Calculated properties

SCAN+rVV10 gives ZrTaSTe3 [P3m1] (-1.5% biaxial strain in the (0001) plane) a mean atomic volume of 26 Å³ per atom.
rVV10 predicts that C₁₂H₄F₄Cl₂Se₂ [P-1] (under uniaxial strain of -0.5% in the [010] direction) has a mean atomic volume of 13 Å³ per atom.
rVV10 gives CH₄N₂Se [P-42₁m] a mean atomic volume of 14 Å³ per atom.
CAM-B3LYP gives KLuTe₂ [R-3m] a mean atomic volume of 35 Å³ per atom.
r²SCAN predicts that CaRhCl₆ [R-3] has a mean atomic volume of 24 Å³ per atom.
r²SCAN gives RhSn₄ [P3₁21] (P = 2 GPa) a mean atomic volume of 23 Å³ per atom.
When C30H18 (P21/c) is measured, the volume is 9.30 Å³/atom (100 K, diffraction). r2SCAN+D3(BJ) gives C₃₀H₁₈ [P2₁/c] a mean atomic volume of 9 Å³ per atom.
Measurements on NpOs2 (Fd-3m) find a volume of 17.78 Å³/atom (diffraction). MACE-MPA-0 (machine-learned potential) gives NpOs2 [Fd-3m] a mean atomic volume of 18 Å³ per atom.
When C18H4Cl4N4S4 (P-1) at ambient pressure is measured, the volume is 13.47 Å³/atom (93 K, diffraction). rVV10 gives C₁₈H₄Cl₄N₄S₄ [P-1] (P = 2 GPa) a mean atomic volume of 12 Å³ per atom.
MACE-MPA-0 (machine-learned potential) gives BeZnSi₂As₄ [P1] a mean atomic volume of 21 Å³ per atom.
HISS gives V₂Au [C2/m] a mean atomic volume of 14 Å³ per atom.
SevenNet-0 (machine-learned potential) gives Hf₅Ta [P-62m] (remark: doubtful: it relaxed to a cell whose proportions differ from the given one's by over 8%) a mean atomic volume of 22 Å³ per atom.
LDA gives TiMnCo₄ [F-43m] (under biaxial strain of +3% in the (001) plane) a mean atomic volume of 12 Å³ per atom.
MACE-MPA-0 (machine-learned potential) predicts that In3AlP4 [R-3m] (at 6 GPa) has a mean atomic volume of 19 Å³ per atom.
r²SCAN gives MoPt4 [I4/m] a mean atomic volume of 15 Å³ per atom.
PBEsol predicts that MnFe₂Pt₂Ni₅ [P4mm] (under uniaxial strain of -3.6% in the [001] direction) has a mean atomic volume of 12 Å³ per atom.